[r2SCAN+rVV10] C8H2Mn2O6 in R-3: band gap pressure coefficient = -190 meV/GPa, calculated V(dE_g/dV) = 4.17 eV, calculated volume deformation potential of the minimum direct band gap = 4.17 eV, d ln μ/d ln V of the magnetic moment μ = 0.02, hydrostatic bulk modulus = 21.9 GPa
[r2SCAN] AgCuS in Pnma: band gap pressure coefficient = 32.7 meV/GPa, calculated V(dE_g/dV) = -1.34 eV, calculated volume deformation potential of the minimum direct band gap = -1.34 eV, hydrostatic bulk modulus = 40.9 GPa
[r2SCAN] MgMnHfS4 in Imma: band gap pressure coefficient = -52.8 meV/GPa, calculated V(dE_g/dV) = 3.77 eV, calculated volume deformation potential of the minimum direct band gap = 3.77 eV, d ln μ/d ln V of the magnetic moment μ = 0.15, hydrostatic bulk modulus = 71.3 GPa
[r2SCAN] Be₂La₂O₅ in C2/c: band gap pressure coefficient = -2.3 meV/GPa, calculated V(dE_g/dV) = 0.34 eV, calculated volume deformation potential of the minimum direct band gap = -1.08 eV, hydrostatic bulk modulus = 150 GPa
[r2SCAN] SnIn₃Ag₃S₈ in R3̄m: band gap pressure coefficient = -25.3 meV/GPa, calculated V(dE_g/dV) = 1.64 eV, calculated volume deformation potential of the minimum direct band gap = 1.64 eV, hydrostatic bulk modulus = 64.7 GPa
[r2SCAN+rVV10] C₁₁H₁₇NO₂ in P2₁: band gap pressure coefficient = -94.5 meV/GPa, calculated V(dE_g/dV) = 1.43 eV, calculated volume deformation potential of the minimum direct band gap = 1.51 eV, hydrostatic bulk modulus = 15.1 GPa
[r2SCAN+rVV10] C2H8Li2N10O3 in P-1: band gap pressure coefficient = -44.3 meV/GPa, calculated V(dE_g/dV) = 1.19 eV, calculated volume deformation potential of the minimum direct band gap = 1.14 eV, hydrostatic bulk modulus = 26.8 GPa
[r2SCAN] ordered Hg₀.₅Zn₀.₅S in Cm: band gap pressure coefficient = 34.1 meV/GPa, calculated V(dE_g/dV) = -2.31 eV, calculated volume deformation potential of the minimum direct band gap = -2.31 eV, hydrostatic bulk modulus = 67.5 GPa
[r2SCAN] chopinite Mg₃P₂O₈: band gap pressure coefficient = 63.0 meV/GPa, calculated V(dE_g/dV) = -5.65 eV, calculated volume deformation potential of the minimum direct band gap = -5.65 eV, hydrostatic bulk modulus = 89.6 GPa [experimental value: bulk modulus 81.6 GPa (chopinite (Mg-sarcopside), Mg3P2O8-II, powder, 300 K, synchrotron energy-dispersive XRD)]
[r2SCAN] Ga₂Ca₃Ge₄O₁₄ in C2: band gap pressure coefficient = 54.3 meV/GPa, calculated V(dE_g/dV) = -6.34 eV, calculated volume deformation potential of the minimum direct band gap = -5.72 eV, hydrostatic bulk modulus = 117 GPa
[r2SCAN] CuGeO₃ in P2₁/c: band gap pressure coefficient = 9.7 meV/GPa, calculated V(dE_g/dV) = -1.73 eV, calculated volume deformation potential of the minimum direct band gap = -2.03 eV, d ln μ/d ln V of the magnetic moment μ = -0.12, hydrostatic bulk modulus = 178 GPa [experimental value: CuGeO3 (Pmma): bulk modulus 40 GPa]
[r2SCAN+rVV10] C12H13BN8 in P21: band gap pressure coefficient = -9.0 meV/GPa, calculated V(dE_g/dV) = 0.13 eV, calculated volume deformation potential of the minimum direct band gap = -0.29 eV, hydrostatic bulk modulus = 14.0 GPa
[r2SCAN] BaNi2S3 in P41212: band gap pressure coefficient = 40.3 meV/GPa, calculated V(dE_g/dV) = -2.37 eV, hydrostatic bulk modulus = 58.9 GPa
[r2SCAN] SnTlSbO₆ in P4₂nm: band gap pressure coefficient = 53.2 meV/GPa, calculated V(dE_g/dV) = -9.63 eV, calculated volume deformation potential of the minimum direct band gap = -9.63 eV, hydrostatic bulk modulus = 181 GPa
[r2SCAN+rVV10] GeAsS in Pnna: band gap pressure coefficient = -60.4 meV/GPa, calculated V(dE_g/dV) = 1.37 eV, calculated volume deformation potential of the minimum direct band gap = 2.13 eV, hydrostatic bulk modulus = 22.6 GPa
[r2SCAN] Ag2Zr3OF12 in R-3m: band gap pressure coefficient = -58.3 meV/GPa, calculated V(dE_g/dV) = 4.30 eV, calculated volume deformation potential of the minimum direct band gap = 4.10 eV, hydrostatic bulk modulus = 73.7 GPa